DFT (r2SCAN) predicts that TaNbMn2Ni4 in P4/mmm (1 + 1 superlattice) has an average volume per atom of 13 Å³/atom.
MACE-MPA-0 (machine-learned potential) gives CoGaPdSr in P2₁/m, No. 11 (2 + 2 superlattice) an average volume per atom of 22 Å³/atom.
hybrid DFT (HSE06) gives Mg2RuAg in P4/mmm an average volume per atom of 16 Å³/atom.
DFT (r2SCAN) gives Ba₆GeO₂Sn in P4/mmm, No. 123 (1 + 1 superlattice) an average volume per atom of 32 Å³/atom.
MACE-MPA-0 (machine-learned potential) gives PdPtW in Imm2, No. 44 an average volume per atom of 15 Å³/atom.
hybrid DFT (HSE06) gives Cu₂Hf₂P₂SiSn in P4̄m2, No. 115 an average volume per atom of 16 Å³/atom.
r2SCAN+SOC gives V3Mo3Si2 in R-3 (2 + 2 superlattice) an average volume per atom of 14 Å³/atom.
DFT (PBEsol) gives BiBr₂SbSr₄ in P2₁/m, No. 11 (2 + 2 superlattice) an average volume per atom of 36 Å³/atom.
PET-OMAD-S (machine-learned potential) predicts that AgAu₂In in Pmmn, No. 59 has an average volume per atom of 18 Å³/atom.
In the lab, VNi2 (Immm) shows a volume of 11.57 Å³/atom (diffraction). hybrid DFT (HSE06) gives Pt2Mo-type VNi2 in Immm an average volume per atom of 11 Å³/atom.
DFT (r2SCAN) predicts that AlCo₄Fe₂Ga in Pmmn, No. 59 (2 + 2 superlattice) has an average volume per atom of 11 Å³/atom.
PET-MAD-S 1.6+D3(BJ) (machine-learned potential) predicts that BrFRb in I4/mmm, No. 139 has an average volume per atom of 26 Å³/atom.
DFT (r2SCAN) gives Ba2CaMgPb2 in Pmc21 (1 + 1 superlattice) an average volume per atom of 36 Å³/atom.
DFT (PBEsol) gives Al₂HfNi₂Pd₂Ti in Pmn2₁, No. 31 (2 + 2 superlattice) an average volume per atom of 14 Å³/atom.
SevenNet-0 (machine-learned potential) predicts that Hf₄Rh₂Ti₃Zr₃ in R3̄m, No. 166 (2 + 2 superlattice) has an average volume per atom of 20 Å³/atom.
Experimentally, RuSn2 (I4/mcm) has a volume of 19.37 Å³/atom (diffraction). MACE-MPA-0 (machine-learned potential) predicts that RuSn₂ in I4/mcm, No. 140 has an average volume per atom of 20 Å³/atom.
MACE-MPA-0 (machine-learned potential) gives BaCoMg₂ in Cmcm, No. 63 an average volume per atom of 26 Å³/atom.
MACE-MPA-0 (machine-learned potential) gives CaPd2Al in Pmmn an average volume per atom of 21 Å³/atom.
When ZnAs2 (P21/c) is measured, the volume is 23.29 Å³/atom (diffraction). optB88-vdW gives ZnAs2 in I4122 an average volume per atom of 23 Å³/atom.
DFT (PBEsol) predicts that Al₂Cu₂HfNi₂Zr in P3̄m1, No. 164 (2 + 2 superlattice) has an average volume per atom of 15 Å³/atom.
DFT (r2SCAN) predicts that Cu₃Li in Pm3̄m, No. 221 has an average volume per atom of 12 Å³/atom.
SevenNet-0 (machine-learned potential) predicts that Ba₂Ir₃Pt in R3̄m, No. 166 has an average volume per atom of 21 Å³/atom.
PET-OMat-S (machine-learned potential) predicts that AlCuV in P4/nmm, No. 129 has an average volume per atom of 14 Å³/atom.
PET-OMat-S (machine-learned potential) predicts that Cr₅Sn in Cmmm, No. 65 has an average volume per atom of 13 Å³/atom.